Simulation summary

According to r2SCAN meta-GGA, iridium at the platinum position in L12 MnPt3 (1 out of 24) (remark: doubtful) has a net spin moment of the cell of 35.43 μB.

At the r2SCAN meta-GGA level, ordered Cu2ZnSi0.5Ge0.5S4 in C2 (remark: doubtful: it includes the strain energy of another functional's geometry) shows a formation energy of -0.64 eV/atom.

At the HSE06 hybrid DFT level, a neutral vacant barium site (3-fold site) in Ba8RhAu4 in R-3m (26-atom supercell, elemental reference states) (remark: doubtful: it includes the strain energy of another functional's geometry) shows a formation energy of 1.30 eV.

At the optB86b-vdW level, YRuIrSi2 in I-4m2 shows a density of states within about 0.4 eV of the Fermi level of 0.347 states/eV per atom.

At the DFT (PBEsol) level, CsBF4(010) in Pnma (t_film = 8.7 Å) shows a surface energy of 0.15 J/m2.

According to r2SCAN meta-GGA, magnesium at the indium position (site 4 of 4) in ScIn4AlN6 in P3m1 (1 out of 16) has a lattice constant a of 3.452 Å, a lattice constant c of 16.77 Å, a mean distance from the doped site to its 4 nearest neighbours of 2.089 Å and a change in volume per atom of -0.649 %.

At the r2SCAN+SOC level, Hf2PdSi2 in C2/m shows a density of states within about 0.4 eV of the Fermi level of 0.385 states/eV per atom.

At the DFT (PBEsol) level, Y2Zr2O7(010) in C2/m (t_film = 4.7 Å) shows an ionization potential of 5.19 eV.

According to r2SCAN+SOC, a neutral silicon antisite on the aluminum site (3-fold site) in Hf2Al2Si2C5 in R3m (44-atom supercell, elemental reference states) has a formation energy of 1.74 eV.

Experimentally, CuGa0.5Al0.5Te2 (alloy, I-42d) has a band gap of 1.65 eV (film, optical absorption). According to HSE06 hybrid DFT, zinc at the copper position in ordered CuGa0.5Al0.5Te2 in I-42m (1 out of 8) has a computed widest gap near the Fermi level of 0.934 eV and a computed gap between filled and empty levels of 0.000 eV.

According to r2SCAN+D4, BaBePH(11-20) in P3m1 (t_film = 17.9 Å) has a surface energy of 0.66 J/m2.

At the optPBE-vdW level, zinc at the aluminum position in MnFe2Al in I4/mmm (1 out of 8) (remark: doubtful) shows a net spin moment of the cell of 0.332 μB and a largest spin moment on one atom of 2.128 μB.